DFT results

- rock-salt lead(II) telluride (Fm3̄m): LDA volume 32.1 Å³/atom; vs measured: volume = 33.61 Å³/atom (298 K, diffraction)
- GeSe (germanium monoselenide), 2D sheet: PBEsol ionisation energy 4.32 eV
- Na4Hg2SbAs (Amm2): PBEsol+D3(BJ) theoretical band gap Eg 0.00 eV
- GaVCSn (P3m1): PBE theoretical band gap Eg 0.00 eV
- MgZn₄O₅ (R3̄m), +2.25% shear, axes [0001] and [112̄0]: PBE+D3(BJ) directionally averaged hole effective mass (harmonic mean) 1.147 m₀
- MnFePtNi (Pmmm), (010) plane strained biaxially by +2.4%, remaining dimensions unchanged: WC electronic DOS in a window of about ±0.2 eV centered on the Fermi energy 1.062 states/eV per atom, average Fermi velocity 2.934 10⁵ m/s, spin polarization around the Fermi energy -52.06 %, largest atomic spin magnetic moment 3.412 Bohr magnetons
- Sc₂GeSiO₇ (Cm): SevenNet-l3i5 (machine-learned potential) bulk elastic modulus 147 GPa
- inverse spinel magnesium gallium oxide (Imma), uniaxial strain ∥ [001]: +2.25%, transverse dimensions constant: PBE theoretical min. direct gap 2.461 eV
- NaNO₃ (nitrate of soda) (R32): PBE volume 13.5 Å³/atom; vs measured: NaNO3 (R-3c): volume = 12.50 Å³/atom (diffraction)
- rock-salt indium(III) nitride (Fm3̄m): r²SCAN Poisson's ratio from the Hill-averaged bulk and shear moduli 0.260, longitudinal sound speed in the polycrystalline material 6.228 km/s, polycrystalline shear wave velocity 3.549 km/s, elastic Debye temperature θD 503.6 K; vs measured: InN (P63mc): Debye temperature = 660 K (calorimetric, fit over narrow temperature range, heat capacity Debye fit)
- Al4Sb3As (Amm2), +1.6% biaxial strain in the (001) plane, other dimensions held: GLLB-SC theoretical min. direct gap 1.029 eV
- Co₃NiB₂ (Fmm2), -0.75% [010] uniaxial strain: PBE a-axis length 4.210 Å, b 7.007 Å, c-axis lattice parameter 7.042 Å, calculated density 8.221 g/cc, average nearest-neighbor distance 2.120 Å, shortest Co–neighbor distance in the first coordination shell 2.119 Å